First-principles data

## Ca₃GeO₅ in P4̄3m, no. 215, -1.5% biaxial strain in the (001) plane
r2SCAN results
calculated band gap: 3.07 eV

## Sr2IrInO6 in C2/m, +1.5% biaxial strain in the (001) plane
r²SCAN-L results
calculated band gap: 0.00 eV

## PbTaNO₂ in P4mm, no. 99, on the lattice of CaTaNO2
HSE06 results
mean distance to the nearest neighbour: 2.053 Å
mean distance from the Pb site to its 8 nearest neighbours: 2.700 Å

## Sc₄Te₃S₄ in C2/m, no. 12, on the lattice of Y4Te3S4
M06-HF results
remark: doubtful: a control may not isolate what it is meant to, or may not be quite as described
calculated band gap: 6.21 eV

## CaTl2Bi2 in Cmcm
LDA results
remark: doubtful: it includes the strain energy of another functional's geometry
formation energy: -0.34 eV per atom

## PbMg₄Se₂Te₃ in I4̄m2, no. 119
r2SCAN results
calculated band gap: 1.64 eV

## Cu₄P₂O₉ in Pnma, no. 62, on the lattice of Ni4P2O9
r2SCAN results
lowest optical phonon at the zone centre (negative if imaginary): 42.33 cm⁻¹

## TiZrCN in R3m, no. 160, -1.6% uniaxial strain along [1-100]
PBEsol results
density of states within about 0.2 eV of the Fermi level: 0.300 states/eV per atom
mean Fermi velocity: 6.648 10⁵ m/s
energy relative to the unstrained cell: 3.778 meV/atom
uniaxial stress, positive in tension: -6.989 GPa

## CdCu₄S₅ in I4̄, no. 82
BEEF-vdW results
volume: 19.7 Å³ per atom

## MgYAu₂ in P6₃/mmc, no. 194
MACE-MPA-0 (machine-learned potential) results
formation energy: -0.77 eV per atom

## Mg2IrCuO6 in R3
PBEsol results
density of states within about 0.2 eV of the Fermi level: 0.670 states/eV per atom

## Li₂ZnGeS₄ in Aem2, no. 39
SevenNet-l3i5+D3(BJ) (machine-learned potential) results
volume: 19.5 Å³ per atom
experiment: Li2ZnGeS4 (Pc): volume 19.84 Å³/atom (296 K, diffraction)

## Ti₅Al₂C₃ in R3̄m, no. 166, +2% biaxial strain in the (11-20) plane
PBEsol results
density of states within about 0.2 eV of the Fermi level: 0.343 states/eV per atom
energy relative to the unstrained cell: 11.08 meV/atom
mean in-plane stress, positive in tension: 6.689 GPa

## Ag₄InGa in Cmcm, no. 63, -1.5% biaxial strain in the (100) plane
OFR2 results
calculated band gap: 0.00 eV

## TiW₂S₈ in P3̄m1, no. 164, on the lattice of HfW2S8
PBEsol+DMFT results
largest lasting moment of a d shell in the paramagnet: 0.047 μB
largest instantaneous moment of a d shell: 1.489 μB

## NbSn2 in I4/mcm
r2SCAN results
density: 8.142 g/cm³
mean distance to the nearest neighbour: 2.903 Å
lattice constant a: 6.955 Å
lattice constant c: 5.571 Å
shortest distance from Sn to another atom: 2.961 Å
experiment: NbSn2 (Fddd): density 8.08 g/cm³